Computed values

## monoclinic UZr2F12 (uranium zirconium fluoride) in No. 12
r2SCAN+U results
net magnetization: 0.00 μB per atom

## orthorhombic Sm2GeB2O8 in No. 60
DFT (r2SCAN) results
electron effective mass m_e* along the c direction: 0.65 m0
electron mass parallel to the b-axis: 0.66 m0
conduction-band effective mass along a: 1.1 m0

## orthorhombic SrAg2ZrF8 (strontium silver zirconium fluoride) in No. 47
r2SCAN shifted to the HSE06 gap results
index of refraction along a at a wavelength of 589 nm: 1.60
refractive index at 589 nm for light polarized along b: 1.62
n_c(589 nm): 1.61

## half-Heusler NiMnSb
DFT (r2SCAN) results
plasma energy ħω_p: 5.39 eV
Fermi-surface rms average of v_F: 8.07 ×10⁵ m/s
ρ_0 × λ: 14.3 ×10⁻¹⁶ Ω m²
transport spin polarization: 91 %
expt.: NiMnSb (F-43m): plasma energy = 4.46 eV (film, 300 K, IR reflectance)

## orthorhombic Ca2RhO4 (calcium rhodium oxide) in No. 65
hybrid DFT (HSE06) results
calculated bandgap energy: 1.55 eV

## tetragonal Sr2Pt4GaAs3 (strontium platinum gallium arsenide) in No. 115
DFT (r2SCAN) results
mean atomic volume: 19.8 Å³/atom

## SrMg2Si2 in P21/m
DFT (r2SCAN) results
avg. Im ε_inter for λ from 800 to 2500 nm: 10

## AgGa6Al in P-1
DFT (r2SCAN) results
principal EFG component V_zz at the Ag site: 6.21 ×10²¹ V/m²
Ag quadrupolar asymmetry parameter η_Q: 0.06
principal EFG component V_zz at the Al site: -1.73 ×10²¹ V/m²
Al quadrupolar asymmetry parameter η_Q: 0.68
Al quadrupolar coupling constant C_Q (absolute value): 6.13 MHz
highest ν_NQR(Al): 1.71 MHz

## tetragonal Ag2ScGaS4 (silver scandium gallium sulfide) in No. 82
DFT (r2SCAN) results
valence-band hole effective mass within the ab plane: 3.3 m0
effective hole mass along the crystallographic c axis: 3.2 m0

## orthorhombic CsCdPdF6 (cesium cadmium palladium fluoride) in No. 74
hybrid DFT (HSE06) results
calculated direct gap E_g^dir: 2.36 eV

## CuMnTe2 in P-4m2
r2SCAN+rVV10 results
interband ε_2 at 0.5 eV: 11
interband ε_2 at 0.75 eV: 13
interband ε_2 at 1 eV: 3.9
interband ε_2 at 1.25 eV: 2.0
interband ε_2 at 1.5 eV: 1.1
interband ε_2 at 2 eV: 1.3

## cubic ScCu6O8Cl in No. 225
DFT (r2SCAN) results
J_s: 0.13 T
spin polarization at E_F: 99 %

## rhombohedral Ag6NpCl12 (silver neptunium chloride) in No. 148
r2SCAN+U results
abs(m_spin) on Np (SOC): 2.74 μB
net spin magnetisation including spin-orbit coupling: 2.76 μB per formula unit

## C10H15ClN4O2S in P-1
r2SCAN+rVV10 results
C 2p orbital occupancy per atom: 2.6
occupied C 2p band centre relative to the VBM: -5.70 eV
H 1s orbital occupancy per atom: 0.6
occupied H 1s band centre relative to the VBM: -6.14 eV
O 2p orbital occupancy per atom: 4.6
occupied O 2p band centre relative to the VBM: -4.80 eV

## trigonal Ta-Nb-V compound TaNb4V in No. 164
DFT (r2SCAN) results
L*: 80
a* value: 0.00
CIE 1976 b* coordinate: 2
CIELAB chroma C*: 2

## hexagonal KZnP (potassium zinc phosphide) in No. 194
r2SCAN shifted to the HSE06 gap results
refractive index perpendicular to the c axis at 589 nm: 3.26
n_c(589 nm): 2.30